First-principles data

LDA predicts that Y2CBr2 (R-3m) has a theoretical lowest direct bandgap of 0.821 eV. HSE predicts that rhombohedral Cd5HgSSe5 (R3, no. 146) (remark: without LO-TO splitting) has a maximum zone-center phonon frequency (no LO-TO splitting) of 257 cm-1. r²SCAN gives rhombohedral HgMg4STe4 (R3m, no. 160) (on the lattice of Cd4HgSTe4) a lowest optical phonon frequency at Γ (imaginary shown as negative) of 21.36 cm-1. r²SCAN predicts that monoclinic Ag2Ca4Ir3Rh (Cm, no. 8) has a theoretical VBM–CBM gap of 0.00 eV. PET-OMat-S (machine-learned potential) predicts that Hf2Zr2Al3 (P6/mmm) has an atomic volume of 19.5 A^3/atom. GGA-PBEsol predicts that tetragonal Au2V5Zr (P-4m2, no. 115) has an atomic volume of 15.0 A^3/atom. PBEsol+D3(BJ) gives wurtzite BP (+1.5% biaxial strain in the (10-10) plane) an atomic volume of 11.8 A^3/atom. In experiments on unstrained BP (F-43m), the volume is 11.77 Å³/atom (diffraction). MACE-MPA-0+D3(BJ) (machine-learned potential) predicts that tetragonal AsBi2K4PSr4 (I4mm, no. 107) has a lowest optical phonon frequency at Γ (imaginary shown as negative) of 23.10 cm-1. r²SCAN predicts that cubic CaIn2Mg (Fm-3m, no. 225) has an atomic volume of 25.2 A^3/atom. HSE predicts that In4Sn (C2/m) (+1.5% biaxial strain in the (001) plane) has an atomic volume of 27.4 A^3/atom. GGA-PBEsol gives rhombohedral SZn (R3m, no. 160) (on the lattice of ZnSe) (remark: without LO-TO splitting) a maximum zone-center phonon frequency (no LO-TO splitting) of 279 cm-1. Measurements on unstrained SZn (F-43m) find a highest zone-centre phonon of 277 cm⁻¹ (Raman scattering at room temperature). r²SCAN gives Cr3Si-type Mo3Sn an atomic volume of 16.5 A^3/atom.